Li₂MgHgF₆ [R3, No. 146], +1% uniaxial strain along [0001]; PBEsol (remark: without LO-TO splitting); highest optical phonon frequency at Γ 436 cm-1
MoRh3Al2 [P4/mmm]; PET-OMat-S (machine-learned potential) (remark: without LO-TO splitting); highest optical phonon frequency at Γ 366 cm-1
PrIrPt [Imma, No. 74], -1% uniaxial strain along [100]; PBEsol (remark: without LO-TO splitting); highest optical phonon frequency at Γ 234 cm-1
post-perovskite MgGeO₃ [Cmcm, No. 63], -2% biaxial strain in the (010) plane; PBEsol (remark: without LO-TO splitting); highest optical phonon frequency at Γ 766 cm-1; vs measured: unstrained MgGeO3 (R-3): highest zone-centre phonon 719 cm⁻¹ (powder, 293 K, Raman spectroscopy)
YNbO₄ [Cmc2₁, No. 36], on the lattice of LaNbO4; r2SCAN (remark: without LO-TO splitting); highest optical phonon frequency at Γ 840 cm-1; vs measured: unstrained YNbO4 (M fergusonite (monoclinic), C2/c): highest zone-centre phonon 815 cm⁻¹ (powder, Raman-active modes only, Raman spectroscopy)
KZrF₅ [Immm, No. 71], -1.5% biaxial strain in the (001) plane; r2SCAN (remark: without LO-TO splitting); highest optical phonon frequency at Γ 600 cm-1
sinoite (Si₂N₂O); PBEsol (remark: without LO-TO splitting); highest optical phonon frequency at Γ 1053 cm-1
NiZnAl [Imma, No. 74]; PET-OMat-S (machine-learned potential) (remark: without LO-TO splitting); highest optical phonon frequency at Γ 374 cm-1
2H-SiC [P63mc], +4.5% shear strain between [1-100] and [0001]; r2SCAN (remark: without LO-TO splitting); highest optical phonon frequency at Γ 848 cm-1; vs measured: unstrained SiC (3-layer polytype, F-43m): highest zone-centre phonon 795 cm⁻¹ (Raman)
IrAgCu3 [Cm], +3.6% biaxial strain in the (001) plane, other dimensions held; PBEsol (remark: without LO-TO splitting); highest optical phonon frequency at Γ 225 cm-1
HfTiPd2W2 [Imm2], +1.5% uniaxial strain along [010]; PET-OMat-S (machine-learned potential) (remark: without LO-TO splitting); highest optical phonon frequency at Γ 275 cm-1
ScHfMo₄ [F4̄3m, No. 216]; PET-MAD-S 1.6 (machine-learned potential) (remark: without LO-TO splitting); highest optical phonon frequency at Γ 341 cm-1
Sc₃ZnAl₂ [P4/mmm, No. 123], +3% biaxial strain in the (110) plane, other dimensions held; r2SCAN (remark: without LO-TO splitting); highest optical phonon frequency at Γ 267 cm-1
Ti₃TaRu₄ [P4/mmm, No. 123]; PBEsol (remark: without LO-TO splitting); highest optical phonon frequency at Γ 350 cm-1
Ti₃GaC [Pm3̄m, No. 221]; r2SCAN (remark: without LO-TO splitting); highest optical phonon frequency at Γ 704 cm-1
half-Heusler TiPtGe; LDA (remark: without LO-TO splitting); highest optical phonon frequency at Γ 252 cm-1